Computed values

Calculations on AlB2-type Zn2Sc with MACE-MPA-0 (machine-learned potential) (remark: without LO-TO splitting) yield a highest-frequency Γ mode without LO–TO splitting of 198 1/cm.
Calculations on tetragonal GaAuMg2Se4 [I-42m, tetragonal] with GGA-PBEsol (remark: without LO-TO splitting) yield a highest-frequency Γ mode without LO–TO splitting of 281 1/cm.
Calculations on hexagonal NbZrAs2 [P-6m2, hexagonal] with GGA-PBEsol (remark: without LO-TO splitting) yield a highest-frequency Γ mode without LO–TO splitting of 274 1/cm.
With r²SCAN, we obtain for tetragonal CaSiN2 [I-42d, tetragonal] (pressure: 15 GPa) (remark: without LO-TO splitting) a highest-frequency Γ mode without LO–TO splitting of 986 1/cm.
With HSE, we obtain for orthorhombic CuRu4Ta3 [Pmmm, orthorhombic] (remark: without LO-TO splitting) a highest-frequency Γ mode without LO–TO splitting of 238 1/cm.
With HSE, we obtain for TiMnRhGe [F-43m] (remark: without LO-TO splitting) a highest-frequency Γ mode without LO–TO splitting of 284 1/cm.
With PET-OMat-S (machine-learned potential), we obtain for hexagonal CoTiGe [P-62m, hexagonal] (-3.6% strain along the [11-20] axis, no transverse cell relaxation) (remark: without LO-TO splitting) a highest-frequency Γ mode without LO–TO splitting of 328 1/cm.
With LDA, we obtain for chalcopyrite GaCuS2 ((001) in-plane biaxial strain of +1.5%) (remark: without LO-TO splitting) a highest-frequency Γ mode without LO–TO splitting of 361 1/cm. As measured, unstrained GaCuS2 (chalcopyrite, I-42d) has a highest zone-centre phonon of 372 cm⁻¹ (Raman spectroscopy).
With HSE, we obtain for wolframite-type TaGaO4 (remark: without LO-TO splitting) a highest-frequency Γ mode without LO–TO splitting of 851 1/cm.
With GFN1-xTB (tight binding), we obtain for monoclinic ordered Si0.5Sn0.5 [Cm, monoclinic] (remark: without LO-TO splitting) a highest-frequency Γ mode without LO–TO splitting of 473 1/cm.
With GGA-PBEsol, we obtain for orthorhombic ordered Ba0.5Ca0.5BiO2I [Amm2, orthorhombic] ((001) in-plane biaxial strain of +3%) (remark: without LO-TO splitting) a highest-frequency Γ mode without LO–TO splitting of 497 1/cm.
Calculations on monoclinic Bi2BaO4 [C2/m, monoclinic] with r2SCAN+D3(BJ) (remark: without LO-TO splitting) yield a highest-frequency Γ mode without LO–TO splitting of 665 1/cm.
With SevenNet-l3i5 (machine-learned potential), we obtain for rhombohedral Cr2NbC2 [R-3m, rhombohedral] (under uniaxial strain of -0.75% in the [1-100] direction) (remark: without LO-TO splitting) a highest-frequency Γ mode without LO–TO splitting of 687 1/cm.
Calculations on rhombohedral Sb3Ga2N4As [R3m, rhombohedral] (keeping the In3Ga2N4As lattice) with GGA-PBEsol (remark: without LO-TO splitting) yield a highest-frequency Γ mode without LO–TO splitting of 579 1/cm.
Calculations on tetragonal ordered Mg0.2Cd0.8Se [I-4m2, tetragonal] with GGA-PBEsol (remark: without LO-TO splitting) yield a highest-frequency Γ mode without LO–TO splitting of 295 1/cm.
Calculations on rhombohedral ordered In0.8Ga0.2P0.6Sb0.4 [R3m, rhombohedral] ((11-20) in-plane biaxial strain of +1.6%) with GGA-PBEsol (remark: without LO-TO splitting) yield a highest-frequency Γ mode without LO–TO splitting of 303 1/cm.
With r2SCAN+D3(BJ), we obtain for rhombohedral AuSr2O2Cl [R-3m, rhombohedral] (remark: without LO-TO splitting) a highest-frequency Γ mode without LO–TO splitting of 603 1/cm.
Calculations on tetragonal Ga3BSb4 [P-4m2, tetragonal] with LDA (remark: without LO-TO splitting) yield a highest-frequency Γ mode without LO–TO splitting of 486 1/cm.
Calculations on monoclinic GaIn3As2BiSb [Cm, monoclinic] with GGA-PBEsol (remark: without LO-TO splitting) yield a highest-frequency Γ mode without LO–TO splitting of 235 1/cm.
With r²SCAN, we obtain for trigonal LuZnRbBr6 [P312, trigonal] (remark: without LO-TO splitting) a highest-frequency Γ mode without LO–TO splitting of 184 1/cm.
Calculations on orthorhombic BeHF [I212121, orthorhombic] with r2SCAN+D3(BJ) (remark: without LO-TO splitting) yield a highest-frequency Γ mode without LO–TO splitting of 2059 1/cm.
Calculations on orthorhombic Mg2PN3 [Cmc21, orthorhombic] ((100) in-plane biaxial strain of -1%) with r²SCAN (remark: without LO-TO splitting) yield a highest-frequency Γ mode without LO–TO splitting of 1008 1/cm.
With HSE, we obtain for tetragonal ordered Mg0.2Cd0.8Te [I-4m2, tetragonal] ((001) biaxial strain, ε∥ = -3%, ε⊥ = 0) (remark: without LO-TO splitting) a highest-frequency Γ mode without LO–TO splitting of 292 1/cm.
Calculations on ZrMo2Se8 [P-3m1] with rVV10 (remark: without LO-TO splitting) yield a highest-frequency Γ mode without LO–TO splitting of 349 1/cm.